Computed values

1. BiSb5Te6 (P3m1, No. 156): PBE+D3(BJ) formation energy from the elements -0.13 eV/atom
2. GaS, atomically thin sheet: r2SCAN lowest ω_opt(Γ) (< 0 if imaginary) 73.29 cm^-1
3. ordered GaP0.5As0.5 (P3m1, No. 156), uniaxially strained by +1.6% along [0001]: GFN1-xTB (tight binding) mean atomic volume 23.5 Å³/atom
4. HfMoCN (P-6, No. 174), under 12 GPa pressure: MACE-MPA-0 (machine-learned potential) mean atomic volume 11.4 Å³/atom
5. FeSi-type RuGe, -1.5% (001) biaxial strain: PBEsol E_strain 5.144 meV/atom, average in-plane stress (tensile positive) -3.967 GPa
6. ZnO (F-43m, No. 216), uniaxial ε_[111] = +1.6%, ε_⊥ = 0: PBE+D3(BJ) E_strain 1.905 meV/atom, tension-positive uniaxial stress 3.446 GPa
7. B2 RuAl (Pm-3m), at 3 GPa: r2SCAN density of states N(E) averaged over approximately E_F ± 0.2 eV 0.743 states/eV per atom, average Fermi velocity 5.904 10⁵ m/s, melting point 2769 K [lab value: RuAl (Pm-3m) at ambient pressure: melting point 2333 K]
8. BeLa2Sb2Te (P-6m2): PBE lowest ω_opt(Γ) (< 0 if imaginary) 20.93 cm^-1
9. GeSiO4 (Cmmm), +2% biaxial strain in the (001) plane, other dimensions held: LDA computed direct band gap 2.448 eV
10. AlGe2TaO6 (Fm-3m, No. 225): LDA a-axis length 7.601 angstrom, density 6.794 g/cc, mean nearest-neighbour distance 2.027 angstrom, shortest Ge nearest-neighbour distance 2.688 angstrom, longest Ge–X distance (X = first-shell neighbor) 2.688 angstrom
11. ReSnS2Se2 (P3m1, No. 156): r2SCAN+rVV10 density of states N(E) averaged over approximately E_F ± 0.2 eV 0.425 states/eV per atom
12. Y4PO4Cl (C2/m, No. 12): SevenNet-0 (machine-learned potential) formation energy from the elements -2.96 eV/atom
13. V2O5 (I4/mmm): PBE mean atomic volume 15.6 Å³/atom [lab value: V2O5 (Pmmn): volume 12.91 Å³/atom (diffraction)]
14. Ag2CuAl2 (Immm), -1% biaxial strain in the (001) plane: PBE mean atomic volume 15.7 Å³/atom
15. stannite Cu2FeSnS4, uniaxially strained by +4.5% along [110]: r2SCAN maximum spin magnetic moment on a single atom 3.354 Bohr magnetons
16. spinel ZnGa2O4 (Fd-3m, No. 227): MACE-MPA-0 (machine-learned potential) mean atomic volume 10.8 Å³/atom
17. Ga2TeSe (Cm): r2SCAN+rVV10 computed direct band gap 0.860 eV [lab value: GaTe0.5Se0.5 (alloy, monoclinic, C2/m): band gap 1.8 eV (nanostructure, photoluminescence)]
18. Pd6Ge2Si (P-6, No. 174): r2SCAN computed band gap 0.00 eV
19. CuPt-ordered InAlP2 (R3m): PBE computed band gap 1.40 eV [lab value: Al0.5In0.5P (alloy, F-43m): smallest direct gap 2.61 eV (film, 6e+17 carriers per cm³, p-type cladding layer in laser structure, photoreflectance)]
20. TiVO4 (I-4m2), at 16 GPa: LDA total magnetic moment per atom 0.13 μ_B/atom
21. Nb (Im-3m, No. 229): CHGNet 0.3.0 (machine-learned potential) mean atomic volume 18.5 Å³/atom [lab value: volume 18.07 Å³/atom (diffraction)]
22. ScAlBN3 (P3m1, No. 156): r2SCAN lowest ω_opt(Γ) (< 0 if imaginary) -76.60 cm^-1, average ε_∞ 5.649
23. Si2Al3 (Immm, No. 71): PBEsol density 2.990 g/cc, mean nearest-neighbour distance 2.637 angstrom, a-axis length 2.834 angstrom, length of lattice vector b 3.990 angstrom, average distance from the Si site to its 12 nearest neighbors 2.766 angstrom
24. Pb2HfSnO6 (P4/mmm, No. 123): PBEsol mean atomic volume 13.7 Å³/atom
25. BaSrHf2O6 (P4/mmm, No. 123), cell parameters taken from BaSrTi2O6: PBEsol (remark: doubtful) directional harmonic mean hole mass ⟨1/m_h*⟩⁻¹ 0.555 m₀
26. V2W3C2N3 (Pm, No. 6), -3% (001) biaxial strain: PBEsol density of states N(E) averaged over approximately E_F ± 0.2 eV 0.168 states/eV per atom
27. PdCuNiSn (F-43m, No. 216): r2SCAN+rVV10 (remark: doubtful: it includes the strain energy of another functional's geometry) formation energy from the elements -0.13 eV/atom
28. paraelectric SbSI, uniaxially strained by +2.4% along [010]: LDA mean atomic volume 27.8 Å³/atom [lab value: unstrained SbSI (Pnma): volume 29.73 Å³/atom (diffraction)]
29. B2 LuMg (Pm-3m, No. 221): PBE density of states N(E) averaged over approximately E_F ± 0.2 eV 1.093 states/eV per atom, average Fermi velocity 3.819 10⁵ m/s
30. ordered Hf0.4Zr0.6S2, atomically thin sheet, under an in-plane biaxial strain of -2.4%: PET-MAD-S 1.6 (machine-learned potential) (remark: without LO-TO splitting) maximum zone-center phonon frequency (no LO-TO splitting) 352 cm^-1
31. Ag2AlGaS4 (I-4, No. 82): r2SCAN density 4.290 g/cc, mean nearest-neighbour distance 2.336 angstrom, a-axis length 5.738 angstrom, c 10.36 angstrom, average distance from the S site to its 4 nearest neighbors 2.415 angstrom
32. In3P2As (C222, No. 21): PET-OMat-S (machine-learned potential) formation energy from the elements -0.23 eV/atom